Q: What does r2SCAN+rVV10 give for N2 Se2 V1 W1 in No. 123 (+3% biaxial strain in the (001) plane, other dimensions held)?
A: The net spin moment is 0.3 μB per atom.

Q: What does PET-OMAD-S (machine-learned potential) give for Ta in Im-3m (+1.5% biaxial strain in the (001) plane)?
A: The volume is 18 Å3/atom.
As measured, unstrained Ta (Im-3m) has a volume of 18.06 Å³/atom (diffraction).

Q: What does DFT-PBE give for Sc3GaN4 in Pm?
A: The volume is 13 Å3/atom.

Task: estimate the DFT-PBE result for Pb3SSe2 in P-3m1.
Answer: volume 29 Å3/atom

Task: estimate the DFT-PBE result for B20 NiSi (+4.5% uniaxial strain along [110], other dimensions held) (remark: doubtful).
Answer: strain energy Es 16.09 meV atom⁻¹

Task: estimate the SevenNet-0 (machine-learned potential) result for As4 B1 Ga1 In2 in No. 6 (remark: without LO-TO splitting).
Answer: highest optical phonon frequency at Γ 545 cm-1

Q: What does PW91 give for a sheet of GeBiInTe4 (-1.2% uniaxial strain along a shortest lattice vector) (remark: doubtful: the cells may differ in a second way, such as a distortion that only some of them made, so their differences needn't come from the stated change)?
A: The EA is 4.9 eV.

Q: What does rev-vdW-DF2 give for PbSe in P63/mmc?
A: The average DOS within approximately ±0.2 eV of the Fermi level is 0.033 states/eV per atom and the ΔE relative to Cmcm is 9.06 meV atom⁻¹.